DFT results

In experiments on unstrained C (diamond, Fd-3m), the smallest direct gap is 7.3 eV. Within N12, cubic diamond (C) (+2.25% shear strain between [001] and [110]) is found to have a computed minimum direct energy gap of 5.384 eV. Within DFT-PBEsol, rhombohedral Sn2Ge5Pb in R3m, rhombohedral is found to have a bulk modulus K of 50 GPa. Cs6H4IBr in C2/m was studied in DFT-r2SCAN, where its static k value equals 7.6. monoclinic ZrPt2S3Se3 in Cm, monoclinic was studied in rVV10, where its bulk modulus K equals 41 GPa. Experiment gives Mg2EuAs2 (P-3m1) a = 4.393, c = 7.321 Å (X-ray diffraction). trigonal Mg2EuAs2 in P-3m1, trigonal was studied in DFT-PBEsol, where its lattice parameter a equals 4.362 Å, its lattice constant c equals 7.098 Å, its density ρ equals 4.975 g/cm^3, its average nearest-neighbor distance ⟨d_NN⟩ equals 2.736 Å, its shortest center-to-vertex distance in the As coordination polyhedron equals 2.650 Å and its longest As bond length in the first coordination shell equals 2.725 Å. tetragonal Sr3Sc2O7 in I4/mmm, tetragonal was studied in DFT-r2SCAN (remark: without LO-TO splitting), where its highest-frequency Γ mode without LO–TO splitting equals 585 1/cm. tetragonal CdAg2TiS4 in I-4, tetragonal (on the lattice of MgAg2TiS4) was studied in DFT-r2SCAN (remark: without LO-TO splitting), where its highest-frequency Γ mode without LO–TO splitting equals 414 1/cm. Within BEEF-vdW, tetragonal Hf2Pd3Ag in P4mm, tetragonal (-0.5% uniaxial strain along [001]) is found to have a mean density of states in a window of roughly ±0.2 eV centred on E_F of 0.393 states/eV per atom, a strain energy of 0.214 meV/atom and a σ (uniaxial, tension positive) of -0.836 GPa. WCrSi2C4 in P3m1 was studied in PBEsol+DMFT, where its largest persistent d-electron local moment in the paramagnet equals 1.192 Bohr magnetons, its instantaneous d-shell moment (maximum over sites) equals 2.224 Bohr magnetons and its mass enhancement m*/m equals 1.982. Within DFT-HSE06, BaAg2AlSn in Imm2 is found to have a computed bandgap energy of 0.00 eV. rhombohedral Mg2AsH in R-3m, rhombohedral was studied in PET-OMat-S (machine-learned potential), where its frequency of the lowest Γ-point optical mode (negative values denote imaginary frequencies) equals -370.4 1/cm. Within DFT-HSE06, tetragonal Ti2CuAl5 in P4/mmm, tetragonal is found to have a mean density of states in a window of roughly ±0.2 eV centred on E_F of 0.639 states/eV per atom. tetragonal CaPtP in I41md, tetragonal was studied in DFT-HSE06, where its formation enthalpy equals -1.23 eV atom⁻¹. rhombohedral TaMo2N3 in R32, rhombohedral was studied in DFT-PBEsol (remark: without LO-TO splitting), where its highest-frequency Γ mode without LO–TO splitting equals 561 1/cm. tetragonal NaAg4Cl5 in I4/mmm, tetragonal was studied in DFT (LDA), where its average electron effective mass equals 0.27 m₀. triclinic Zn4Si3GeN8 in P1, triclinic was studied in PET-MAD-S 1.6 (machine-learned potential), where its formation enthalpy equals -0.84 eV atom⁻¹.